Computed values

## cubic MnSe<sub>2</sub> (manganese selenide) (Pa-3, cubic)
r²SCAN results
net magnetization: 0.96 μB per atom
experiment: MnSe2 (P-3m1): saturation moment per atom = 1.3 μB (monolayer, film, approximate, MBE-grown on GaSe-seeded GaAs)

## orthorhombic WTiO<sub>4</sub> (tungsten titanium oxide) (Cmmm, orthorhombic), (010) plane strained biaxially by +2%
GGA-PBEsol results
maximum distance from O to its first-shell neighbors: 2.021 Å
(010) out-of-plane strain: -0.854 %

## CaIn2 (P63/mmc)
LDA results
DOS within ~0.4 eV of E<sub>F</sub>: 0.167 states/eV per atom

## rhombohedral ordered Zn<sub>0.5</sub>Cd<sub>0.5</sub>Ge<sub>0.5</sub>Si<sub>0.5</sub>O<sub>3</sub> (R3, rhombohedral)
r²SCAN results
formation energy per atom: -2.00 eV atom⁻¹

## tetragonal ordered Zr<sub>0.5</sub>Ti<sub>0.5</sub>O<sub>2</sub> (I-4m2, tetragonal), +2% biaxial strain parallel to (001), zero out-of-plane strain
r²SCAN results
theoretical smallest valence-to-conduction band gap at the same k-point: 2.773 eV
experiment: unstrained Zr0.5Ti0.5O2 (alloy, Pbcn): band gap = 3.65 eV (diffuse reflectance at room temperature)

## monoclinic PtNi<sub>3</sub>Al<sub>4</sub> intermetallic (Pm, monoclinic)
SevenNet-0 (machine-learned potential) results
cell volume per atom: 12.9 Å3/atom

## monoclinic La<sub>2</sub>YLuO<sub>6</sub> (lanthanum yttrium lutetium oxide) (Pm, monoclinic)
MS2 results
electron effective mass: 1.27 m0

## orthorhombic KBiNb<sub>2</sub>O<sub>6</sub> (potassium bismuth niobium oxide) (Pmm2, orthorhombic)
MACE-MPA-0 (machine-learned potential) results
arithmetic mean of the Voigt and Reuss shear moduli: 53.74 GPa
Hill Young's modulus E<sub>H</sub>: 139.4 GPa
Poisson's ratio (Hill): 0.297
polycrystalline longitudinal elastic wave velocity v<sub>l</sub>: 5.422 km/s
polycrystalline shear wave velocity: 2.914 km/s
elastic Debye temperature θ<sub>D</sub>: 402.9 K

## CdZnW2O8 (P2), -3% uniaxial strain along [010]
LDA results
theoretical smallest valence-to-conduction band gap at the same k-point: 2.884 eV

## SnGe (P63/mmc)
GFN1-xTB (tight binding) results
cell volume per atom: 21.4 Å3/atom

## cubic TiCa<sub>2</sub>SiO<sub>6</sub> (Fm-3m, cubic)
PW91 results
theoretical energy band gap: 2.41 eV

## monoclinic ScGa<sub>2</sub>AlO<sub>6</sub> (scandium gallium aluminum oxide) (Cm, monoclinic), (100) plane strained biaxially by -1.5%
GGA-PBE results
length of lattice vector a: 11.52 Å
cell length b: 3.015 Å
cell parameter along the c axis: 6.356 Å
volumetric mass density: 4.809 g/cm3
average nearest-neighbor distance: 1.909 Å
shortest Ga–X distance (X in the first shell): 1.858 Å

## monoclinic AgH<sub>4</sub>SbO<sub>4</sub> (P2/m, monoclinic)
LDA results
electron effective mass: 0.51 m0

## YScTa2O8 (P2), +0.8% biaxial strain in the (001) plane
GGA-PBEsol results
maximum distance from Ta to its first-shell neighbors: 2.183 Å
(001) out-of-plane strain: -0.587 %

## rhombohedral Al<sub>4</sub>NP<sub>3</sub> (R3m, rhombohedral)
BLYP results
theoretical energy band gap: 0.53 eV

## Au2PdIn (P4/mmm), -3% biaxial strain in the (001) plane
rSCAN results
DOS within ~0.2 eV of E<sub>F</sub>: 0.377 states/eV per atom
average Fermi velocity: 7.994 10⁵ m/s

## hexagonal GaS, under uniaxial strain of -0.75% in the [1-100] direction
PET-OMAD-S+D3(BJ) (machine-learned potential) results
E<sub>strain</sub>: 0.352 meV atom⁻¹
stress along the uniaxial loading direction (positive for tension): -0.748 GPa

## monoclinic RuCo<sub>3</sub>Si<sub>8</sub> (ruthenium cobalt silicide) (C2/m, monoclinic), at 4.5 GPa
GGA-PBE results
theoretical energy band gap: 0.00 eV

## FeSbO4 (F222), +1.6% biaxial strain in the (100) plane
GGA-PBE results
net magnetization: 0.00 μB per atom

## fluorite-type PtSn2 (Fm-3m)
GGA-PBEsol results
DOS within ~0.2 eV of E<sub>F</sub>: 0.346 states/eV per atom
average Fermi velocity: 8.872 10⁵ m/s

## hexagonal WCoGe (tungsten cobalt germanide) (P-62m, hexagonal), ferromagnetic order
r²SCAN results
DOS within ~0.4 eV of E<sub>F</sub>: 0.658 states/eV per atom
spin polarisation near the Fermi level: -26.47 %
largest local spin magnetic moment μ<sub>spin</sub>: 1.157 μB

## hexagonal NiNbS<sub>4</sub> (nickel niobium sulfide) (P-6m2, hexagonal)
vdW-DF-cx results
cell volume per atom: 17.7 Å3/atom

## trigonal YInGa<sub>2</sub>O<sub>6</sub> (yttrium indium gallium oxide) (P-3m1, trigonal), (0001) plane strained biaxially by +3%
HSE06@PBE results
theoretical energy band gap: 3.29 eV

## wurtzite InN, (10-10) plane strained biaxially by +2%
GGA-PBEsol results
cell parameter along the c axis: 5.830 Å
volumetric mass density: 6.752 g/cm3
average nearest-neighbor distance: 2.167 Å
shortest N–X distance (X in the first shell): 2.167 Å
maximum distance from N to its first-shell neighbors: 2.187 Å
(10-10) out-of-plane strain: -1.762 %
experiment: unstrained InN (P63mc): a = 3.533, c = 5.692 Å; unstrained InN (hexagonal, P63mc): density = 6.88 g/cm³ (298 K)

## trigonal ReWSSe<sub>3</sub> (P3m1, trigonal), at 2 GPa
PBE+D3(BJ) results
length of lattice vector a: 3.216 Å
cell parameter along the c axis: 12.30 Å
volumetric mass density: 9.632 g/cm3
average nearest-neighbor distance: 2.477 Å
shortest Se–X distance (X in the first shell): 2.523 Å
maximum distance from Se to its first-shell neighbors: 2.560 Å

## Pt7Au (Fm-3m)
GGA-PBEsol results
volumetric mass density: 21.26 g/cm3
average nearest-neighbor distance: 2.784 Å
length of lattice vector a: 7.874 Å
average distance from the Au site to its 12 nearest neighbors: 2.784 Å

## B2 ZnAu, (001) plane strained biaxially by +2%
PET-MAD-S 1.6 (machine-learned potential) results
remark: without LO-TO splitting
maximum zone-center phonon frequency (no LO-TO splitting): 133 cm⁻¹

## tetragonal ordered GeS<sub>0.2</sub>Te<sub>0.8</sub> (I4/mmm, tetragonal), at 2 GPa
GGA-PBE results
length of lattice vector a: 4.138 Å
cell parameter along the c axis: 29.16 Å
volumetric mass density: 6.025 g/cm3
average nearest-neighbor distance: 2.829 Å
shortest S–X distance (X in the first shell): 2.646 Å
maximum distance from S to its first-shell neighbors: 2.926 Å

## tetragonal ordered PbZr<sub>0.5</sub>Ti<sub>0.5</sub>O<sub>3</sub> (P4mm, tetragonal), under uniaxial strain of -2% in the [110] direction
GGA-PBE results
average transverse strain: 1.956 %

## SnSi5 (Imm2)
GFN1-xTB (tight binding) results
elastic Debye temperature θ<sub>D</sub>: 417.8 K

## K6Si2O7 (P21/c), at 4 GPa
GGA-PBE results
theoretical energy band gap: 3.93 eV

## trigonal SnPtSe<sub>4</sub> (tin platinum selenide) (P-3m1, trigonal), under uniaxial strain of +0.5% in the [11-20] direction
PBE+D3(BJ) results
cell volume per atom: 22.5 Å3/atom